Computed values

crystal; space group; case; functional; result; lab value
InAl4P3As2; R3m; at 1.5 GPa; HSE06; theoretical band gap E_g 1.80 eV; -
rock-salt ZrN; Fm-3m; +2.25% shear strain between [001] and [110]; optPBE-vdW; theoretical band gap E_g 0.00 eV; unstrained ZrN (NaCl type, Fm-3m): band gap 0 eV (a metal, no gap)
Sc2CuAl3; R-3m, No. 166; -; rSCAN; theoretical band gap E_g 0.00 eV; -
ScZrCu4Ga2; P-6m2, No. 187; -; HSE06; theoretical band gap E_g 0.00 eV; -
Ba2IrH5; I4mm, No. 107; -; SOGGA; average volume per atom 15.5 A^3/atom; -
Mg2Zn3CdS2Se4; P1, No. 1; -; r²SCAN+SOC; hole conductivity effective mass (directional harmonic mean) 0.455 m₀; -
WIr; I4_1/amd, No. 141; -; PBEsol; average volume per atom 14.8 A^3/atom; WIr (Pmma): volume 14.78 Å³/atom (diffraction)
AgCuAl; P-3m1, No. 164; -; PBEsol; "polarization-averaged intraband plasma energy 7.990 eV; Drude plasma frequency for light polarized in the basal plane 8.241 eV; Drude plasma energy ħω_p along the c axis 7.460 eV; direction-averaged resistivity scaling figure of merit (ρ_0λ) 9.661 10⁻¹⁶ Ω m²; ρ_0λ within the basal plane 9.088 10⁻¹⁶ Ω m²; c-axis resistivity scaling figure of merit (ρ_0λ) 11.05 10⁻¹⁶ Ω m²"; -
silicon monoarsenide (SiAs); R-3m, No. 166; -; r²SCAN+D3(BJ); highest zone-center phonon frequency of the computed cell 534.2 cm⁻¹; -
ordered In1.5Al0.5O3; R3, No. 146; -; HSE06; theoretical band gap E_g 3.45 eV; -
In2Sc3P5; C2/m; -; HSE06; mean density of states in a window of roughly ±0.4 eV centred on E_F 0.113 states/eV per atom; -
Cs2BaMg2S4; C2/m, No. 12; -; r²SCAN+D3(BJ)-ATM; "minimum optical phonon frequency ω_min at the Γ point (imaginary modes negative) 39.91 cm⁻¹; average high-frequency dielectric constant 3.668; directionally averaged long-wavelength refractive index 1.915"; -